Computed values

At the r²SCAN+rVV10 level, HfSnS4 [P3m1, No. 156] shows a theoretical minimum vertical band gap of 2.114 eV.

According to PET-OMat-S (machine-learned potential), hafnium carbide (HfC) [P-6m2, No. 187] has an E_form of -0.22 eV per atom. Measurements on HfC (Fm-3m) find a formation enthalpy of -208 kJ/mol, or -1.078 eV/atom (298 K).

At the DFT-PBEsol level, Ga7AlP8 [P-4m2] (+1.2% biaxial strain in the (001) plane) shows a me* of 0.32 m_0.

At the rev-vdW-DF2 level, Re2O4Cl5 [P1, No. 1] (remark: doubtful) shows a me* of 4.26 m_0.

According to DFT-PBEsol, a 2D sheet of MoSTe (ε = +2% along the shortest lattice translation, zero transverse strain) has a harmonic average of the effective mass of holes over crystal directions of 3.138 m_0, a strain-induced change in total energy of 4.292 meV/atom and an in-plane uniaxial stress (+ tensile, − compressive) of 2.087 N/m.

According to vdW-DF-cx, AuHgPb8 [C222, No. 21] (under biaxial strain of +3% in the (010) plane, other dimensions fixed) (remark: doubtful: it includes the strain energy of another functional's geometry) has a strain-induced change in total energy of 40.88 meV/atom.

At the PET-OMAD-S (machine-learned potential) level, Ti3ZrSi4 [Pmmm, No. 47] shows a bulk modulus of 127 GPa.

At the DFT-PBE level, lithium metasilicate (Li2SiO3) [Cmc2_1, No. 36] shows a cell volume per atom of 10.1 A^3/atom. In experiments on it, the volume is 9.83 Å³/atom (298 K, diffraction).

According to PET-OMat-S (machine-learned potential), BaSrMo2O6 [P4/mmm] (-1.2% biaxial strain in the (001) plane) has a strain-induced change in total energy of 2.420 meV/atom and a mean in-plane stress σ∥ (positive = tensile) of -2.425 GPa.

According to HSE06@PBE, lutetium fluoride (LuF3) [P-3m1, No. 164] (under uniaxial strain of -3.6% in the [0001] direction) has a theoretical bandgap energy of 9.87 eV.

At the DFT-PBE level, Sn3Bi2 [Pn-3m, No. 224] (same cell size and shape as Hg3Bi2) shows an average nearest-neighbor distance of 3.081 angstrom and an average Sn-site bond length (4 nearest neighbors) of 3.081 angstrom.

According to DFT-PBE, MgZn3Cd2O6 [Cm] (-2% biaxial strain in the (100) plane) has a me* of 0.13 m_0.

According to MACE-MPA-0 (machine-learned potential), CoPt2Cu [P2/m, No. 10] has a minimum optical phonon frequency ω_min at the Γ point (imaginary modes negative) of 67.88 cm-1.

According to AM05, TiWRu2 [P4/mmm, No. 123] has a cell volume per atom of 14.2 A^3/atom.

At the DFT-PBEsol level, Ba3Ti2SnO9 [Cmm2, No. 35] (under uniaxial strain of -1.2% in the [010] direction) shows a theoretical minimum vertical band gap of 2.495 eV.

According to WC, ZnCdC2O6 [R-3, No. 148] has a theoretical minimum vertical band gap of 4.017 eV.

At the DFT (LDA) level, a 2D sheet of GeBiSbTe4 (remark: doubtful) shows a VBM depth below vacuum of 5.51 eV.

At the PET-MAD-S 1.6 (machine-learned potential) level, Au3CuSn4 [P-3m1] (+1.6% uniaxial strain along [1-100]) shows a strain-induced change in total energy of 0.835 meV/atom and an applied uniaxial stress (σ > 0 for tension) of 0.757 GPa.

At the DFT-PBEsol level, CoAgCu2 [Pmm2] (+1.6% uniaxial strain along [001], other dimensions held) shows a theoretical bandgap energy of 0.00 eV.

According to DFT-PBE, Sc3Ga2AlN6 [Cm] (at 16 GPa) has a me* of 0.69 m_0.

At the PBEsol+D3(BJ) level, InGaS2 [R3m, No. 160] shows a minimum optical phonon frequency ω_min at the Γ point (imaginary modes negative) of 56.87 cm-1.

According to DFT (LDA), tetragonal GeS2 [I-42d] (-1.5% biaxial strain in the (110) plane, other dimensions held) has a harmonic average of the effective mass of holes over crystal directions of 0.492 m_0, a strain-induced change in total energy of 2.643 meV/atom and a mean in-plane stress σ∥ (positive = tensile) of -1.347 GPa.

According to GFN1-xTB (tight binding), beta-silicon nitride [P6_3/m, No. 176] (uniaxial strain ∥ [1-100]: -3%, transverse dimensions constant) has a me* of 1.41 m_0. Measurements on Si3N4 (amorphous) find an electron mass of 0.5 m_e (film, approximate value).

At the r²SCAN+rVV10 level, Cr3Fe3Ir2 [P-6m2] shows an electronic density of states near the Fermi level (within about 0.2 eV) of 0.975 states/eV per atom.